First-principles data

When monoclinic C24H20O4 [#14] (external pressure of 2 GPa) is calculated with HSE06+D3(BJ), the theoretical E_g is 0.76 eV.
We ran PBEsol on tetragonal La4O3 [#139] (under biaxial strain of +0.5% in the (001) plane) and found that its D(E) averaged from about 0.2 eV below to about 0.2 eV above E_F is 0.709 states/eV per atom, its elastic strain energy is 0.724 meV/atom and its direction-averaged in-plane stress σ_ip (positive for tension) is 0.993 GPa.
We ran PET-OMat-S (machine-learned potential) on tetragonal Fe7Pt2Co5 [#123] and found that its G_Hill is 74.96 GPa, its polycrystalline Young's modulus (Hill) is 198.2 GPa, its C11 is 253.3 GPa, its C12 is 140.2 GPa, its C13 is 159.7 GPa and its C33 is 244.5 GPa.
We ran PBEsol+SOC on URuGa5 [P4/mmm] (remark: not the ground state; doubtful) and found that its D(E) averaged from about 0.2 eV below to about 0.2 eV above E_F is 0.931 states/eV per atom, its largest local magnetic moment (spin contribution) is 0.645 μB and its largest absolute orbital contribution to an atom's magnetic moment is 0.583 μB.
When rhombohedral CdZn5S4Te2 [#146] is calculated with PBEsol, the incompressibility is 64 GPa.
When hexagonal Mn2Co3Si [#194] is calculated with SCAN, the D(E) averaged from about 0.4 eV below to about 0.4 eV above E_F is 0.612 states/eV per atom, the spin polarization around the Fermi energy is -40.22 % and the largest local magnetic moment (spin contribution) is 3.730 μB.
When BaPbTiNbO6 [I4/mmm] (at 3 GPa) is calculated with r²SCAN, the relative change in volume ΔV/V_0 is -1.560 %.
When half-Heusler YNiSb (under biaxial strain of +1.6% in the (001) plane) is calculated with SCAN, the elastic strain energy is 7.203 meV/atom and the direction-averaged in-plane stress σ_ip (positive for tension) is 3.571 GPa.
When C4H6N4O3S2 [P-1] (-0.5% biaxial strain in the (100) plane) is calculated with r2SCAN+D4, the volume is 10.5 Å³ per atom. Experiment gives unstrained C4H6N4O3S2 (P-1) a volume of 10.81 Å³/atom (100 K, diffraction).
When hexagonal VPt3 [#194] is calculated with HSE06, the net magnetization is 0.28 Bohr magnetons per atom. Experiment gives VPt3 (Cu3Au type, Pm-3m) a saturation moment per atom of 0.0253 μB (atomically ordered).
We ran r²SCAN on orthorhombic La2CuSn6 [#38] (under biaxial strain of +2% in the (001) plane) and found that its volume is 27.9 Å³ per atom.
We ran MACE-MPA-0 (machine-learned potential) on tetragonal Hf4CrN4 [#87] and found that its incompressibility is 203 GPa.
When rhombohedral lanthanum yttrium oxide (LaYO3) [#148] ((11-20) in-plane biaxial strain of +1.5%, no out-of-plane cell relaxation) is calculated with PET-MAD-S 1.6 (machine-learned potential), the elastic strain energy is 5.682 meV/atom and the direction-averaged in-plane stress σ_ip (positive for tension) is 3.656 GPa.
When Ni3Pt4Cu [P4/mmm] is calculated with SevenNet-l3i5 (machine-learned potential) (remark: without LO-TO splitting), the top zone-centre optical mode is 257 cm-1.
We ran rSCAN on a sheet of BiSb3SeTe5 (+4% in-plane uniaxial strain perpendicular to the shortest lattice vector) and found that its m_e* is 0.12 m_0.
When rhombohedral Mg2FeCu3 [#166] is calculated with PET-OMat-S (machine-learned potential) (remark: not the ground state), the ΔH_f is 0.02 eV atom⁻¹.
We ran HSE06 on triclinic C10H10FeN4O10 [#2] (external pressure of 3 GPa) and found that its theoretical E_g is 2.17 eV.
When trigonal Ba2PbS3 [#164] (P-3m1 atomic arrangement with 17% mixed pairs) is calculated with r²SCAN, the ΔH_f is -1.83 eV atom⁻¹.
We ran r²SCAN on cubic copper vanadium selenide (Cu3VSe4) [#215] (Cmm2 starting geometry) and found that its volume is 21.8 Å³ per atom.
When TiCo6Al6 [Immm] (-1% biaxial strain in the (001) plane) is calculated with EAM (force field) (remark: doubtful: it relaxed to a cell whose proportions differ from the given one's by over 8%), the volume is 14.5 Å³ per atom.
When tetragonal Sr2AgPd3Al4 [#115] is calculated with HSE06, the theoretical E_g is 0.00 eV.
When trigonal KHgTlCl6 [#149] is calculated with r²SCAN (remark: doubtful), the reciprocal of the direction-averaged inverse hole effective mass is 3.163 m_0.
We ran HSE06 on Cs3Rb3Bi2 [P3m1] and found that its volume is 55.6 Å³ per atom.
We ran MACE-MPA-0 (machine-learned potential) on tetragonal ScAgCu2F8 [#82] (under biaxial strain of +2.4% in the (001) plane) and found that its elastic strain energy is 5.637 meV/atom and its direction-averaged in-plane stress σ_ip (positive for tension) is 2.927 GPa.